r²SCAN predicts that MgCo in Fd-3m, #227 has a lattice constant a of 11.35 Å. In experiments on it, a = 11.434 Å (diffraction).